Computed values

When CuLiS in F4̄3m, No. 216 (at 4 gigapascals) is calculated with r2SCAN+D3(BJ), the mean atomic volume is 13 A^3/atom. When SnHfO4 in P-421m (+3% uniaxial strain along [110], other dimensions held) is calculated with HSE06@PBE, the theoretical bandgap energy is 4.1 eV. We ran r2SCAN+D3(BJ) on ReMoS₂Se₂ in P6̄m2, No. 187 (-1% equibiaxial strain in (0001)) and found that its theoretical bandgap energy is 0.0 eV. We ran PET-OMat-S (machine-learned potential) on V₅W₂N₇ in P6̄m2, No. 187 (remark: without LO-TO splitting) and found that its highest phonon wavenumber at q = 0 (without LO–TO splitting) is 638 cm-1. When CHfSiO₆ in P1, No. 1 (+1% equibiaxial strain in (100)) is calculated with HSE06@PBE, the theoretical direct gap Eg,dir is 6.726 eV. When AlGa₃Sb₄ in Cm, No. 8 is calculated with HSE06@PBE, the theoretical direct gap Eg,dir is 0.703 eV. We ran LDA on NbTi₄N₅ in C2/m, No. 12 (+2% equibiaxial strain in (010)) and found that its DOS near EF (about ±0.2 eV) is 0.446 states/eV per atom. When MgTe in P6₃mc, No. 186 (at 1.5 gigapascals) is calculated with HSE06@PBE, the theoretical direct gap Eg,dir is 3.304 eV. Experimentally, MgTe (F-43m) at ambient pressure has a band gap of 3.6 eV. When PX-phase TiPbO₃ is calculated with PBEsol, the enthalpy of formation is -2.4 eV per atom. Experimentally, TiPbO3 (macedonite, P4mm) has a formation enthalpy of -1198.7 kJ/mol, or -2.4847 eV/atom (298.15 K). When PtCoPd in I4mm is calculated with MACE-MPA-0 (machine-learned potential), the lowest q = 0 optical phonon frequency ν_opt (minus sign if imaginary) is 102.9 cm-1. When MgLiSb in P4/nmm, No. 129 is calculated with PET-OMat-S (machine-learned potential), the lowest q = 0 optical phonon frequency ν_opt (minus sign if imaginary) is 47.70 cm-1. We ran SevenNet-0 (machine-learned potential) on face-centered cubic Ru and found that its bulk elastic modulus is 273 GPa. In experiments on Ru (hcp, P63/mmc), the bulk modulus is 320.8 GPa. We ran PBE+D3(BJ) on Mo3WS8 in Pmm2 and found that its mean atomic volume is 17 A^3/atom. We ran rev-vdW-DF2 on WS₃ in P4/nmm, No. 129 (remark: without LO-TO splitting) and found that its highest phonon wavenumber at q = 0 (without LO–TO splitting) is 532 cm-1. When HfSc₆MgO₁₂ in C2, No. 5 is calculated with PBE, the minimum distance from Mg to its nearest neighbors is 2.139 angstrom and the longest center-to-vertex distance in the Mg coordination polyhedron is 2.348 angstrom. When InGaN₂ in P3m1, No. 156 is calculated with LDA, the theoretical direct gap Eg,dir is 0.446 eV. When In0.5Ga0.5N (alloy, wurtzite, P63mc) is measured, the band gap is 1.75 eV (film, 295 K, optical absorption).